Task: estimate the DD-RSH-CAM result for Ca2CdI6 in No. 12.
Answer: calculated band gap 4.42 eV

Q: What does HSE06+D3(BJ) give for Cl3HgLi in No. 12 (remark: without LO-TO splitting)?
A: The highest zone-center phonon is 327 cm-1.

Task: estimate the PBEsol result for MgCd2TeSe2 in C2/m.
Answer: calculated band gap 0.00 eV

Q: What does PBEsol give for Cd2Zn in No. 225 (on the lattice of ZnSn2) (remark: doubtful)?
A: The density of states within about 0.2 eV of the Fermi level is 0.389 states/eV per atom and the mean Fermi velocity is 11.83 10⁵ m/s.

Task: estimate the r2SCAN result for Al5Bi2PSb2 in No. 160 (-0.8% biaxial strain in the (0001) plane) (remark: without LO-TO splitting).
Answer: highest zone-center phonon 420 cm-1

Q: What does PBEsol give for MgNaO2Rb in No. 15?
A: The elastic Debye temperature is 282.9 K.

Q: What does PBEsol give for ZrFe4Au in F-43m?
A: The volume is 13.2 Å³/atom.

Q: What does PBEsol give for In3Sc2Sr in No. 123 (on the lattice of CaSc2In3)?
A: The resistivity times mean free path, ρλ (along c) is 55.93 10⁻¹⁶ Ω m².

When CdGeP2 (I-42d) is measured, the volume is 22.15 Å³/atom (diffraction).
Task: estimate the HSE06 result for chalcopyrite CdGeP2.
Answer: volume 22.5 Å³/atom

Task: estimate the mBJ result for ordered AlSb0.5As0.5 in No. 115 (1 + 1 superlattice).
Answer: hole mass (harmonic mean over directions) 0.261 m_e

Q: What does PBEsol give for ScSnZr in No. 107?
A: The volume is 21.7 Å³/atom.

Task: estimate the PET-OMat-S (machine-learned potential) result for BeAu2SiS4 in I-4.
Answer: formation energy -0.39 eV/atom

Q: What does r2SCAN give for NbPdWZr in No. 71 (-2% uniaxial strain along [010])?
A: The lattice constant a is 3.443 Å, the lattice constant b is 4.430 Å, the lattice constant c is 18.08 Å, the density is 11.43 g/cm³, the mean distance to the nearest neighbour is 2.803 Å and the shortest distance from Pd to its first shell of neighbours is 2.798 Å.

As measured, unstrained CuAlO2 (R-3m) has a volume of 10.04 Å³/atom (diffraction).
Task: estimate the PET-MAD-S 1.6 (machine-learned potential) result for delafossite CuAlO2 in R-3m (-2% biaxial strain in the (11-20) plane).
Answer: volume 9.6 Å³/atom

Q: What does SCAN give for ordered Mg0.4Cd0.2Zn0.4Se in No. 160 (remark: doubtful: it includes the strain energy of another functional's geometry)?
A: The formation energy is -1.01 eV/atom.

Q: What does r2SCAN give for GePbPt2Zr2 in No. 160?
A: The lowest optical phonon at the zone centre (negative if imaginary) is 74.98 cm⁻¹, the mean electronic relative permittivity is 17.28 and the long-wavelength refractive index (mean over directions) is 4.157.

Task: estimate the r2SCAN result for Ag2BeGeSeTe3 in No. 1 (+1.5% biaxial strain in the (001) plane) (remark: without LO-TO splitting).
Answer: highest zone-center phonon 455 cm-1

Q: What does r2SCAN give for GaHfPtRh in No. 119?
A: The density of states within about 0.2 eV of the Fermi level is 0.162 states/eV per atom, the mean Fermi velocity is 4.231 10⁵ m/s, the Drude plasma energy (mean over directions) is 2.529 eV, the Drude plasma energy (along c) is 3.423 eV, the resistivity times mean free path, ρλ (mean over directions) is 47.15 10⁻¹⁶ Ω m² and the resistivity times mean free path, ρλ (along c) is 28.34 10⁻¹⁶ Ω m².

Q: What does LDA give for LiCoBr4 in I-4?
A: The formation energy is -0.88 eV/atom.

Q: What does SOGGA give for Al4FePd3 in No. 123?
A: The elastic constant C33 is 242.9 GPa, the elastic constant C44 is 106.8 GPa, the Poisson's ratio (Hill average) is 0.305, the longitudinal speed of sound in a polycrystal is 6.199 km/s, the transverse speed of sound in a polycrystal is 3.284 km/s and the elastic Debye temperature is 461.2 K.

Q: What does HSE06 give for Al2CuMo in No. 123?
A: The calculated band gap is 0.00 eV.

Task: estimate the r2SCAN result for ordered Mg0.5Zn1.5OS in No. 25 (remark: doubtful: the cell and its end members may not have kept one structure).
Answer: energy of mixing from Mg2OS and Zn2OS in the Pmmn structure -38.77 meV/atom

Task: estimate the MACE-MPA-0 (machine-learned potential) result for PtRh in No. 129 (remark: without LO-TO splitting).
Answer: highest zone-center phonon 205 cm-1

Q: What does BEEF-vdW give for ordered Ta0.75Nb0.25Se2 in No. 166?
A: The density of states within about 0.4 eV of the Fermi level is 0.528 states/eV per atom.

Q: What does vdW-DF-cx give for LaNiSc2 in No. 99?
A: The density of states within about 0.2 eV of the Fermi level is 1.491 states/eV per atom and the mean Fermi velocity is 2.028 10⁵ m/s.

Task: estimate the PBEsol result for marcasite-type N2Ru (at 9 GPa).
Answer: density of states within about 0.2 eV of the Fermi level 0.348 states/eV per atom

Task: estimate the LDA result for Mg2NSc6 in No. 225.
Answer: volume 19.8 Å³/atom

Measurements on F2Ge (P212121) find a = 4.682, b = 5.158, c = 8.312 Å (diffraction, on the paper's own axes) and a density of 3.64 g/cm³ (orthorhombic, 298 K).
Q: What does rVV10 give for F2Ge in No. 19?
A: The lattice constant b is 5.229 Å and the density is 3.909 g/cm³.

Measurements on unstrained AuSn (P63/mmc) find a volume of 22.35 Å³/atom (diffraction).
Task: estimate the PBEsol result for delta-AuSn (+0.5% uniaxial strain along [0001]).
Answer: volume 22.6 Å³/atom

Q: What does LDA give for ordered Si0.125Ge0.875 in No. 115 (remark: without LO-TO splitting)?
A: The highest zone-center phonon is 396 cm-1.

Q: What does LDA give for Cu3S4Sb in No. 215?
A: The density of states within about 0.2 eV of the Fermi level is 0.254 states/eV per atom.

Task: estimate the r2SCAN result for Mo2SnN in P63/mmc.
Answer: density 9.081 g/cm³, mean distance to the nearest neighbour 2.323 Å, lattice constant a 3.262 Å, lattice constant c 12.88 Å and mean distance from the Mo site to its 3 nearest neighbours 2.119 Å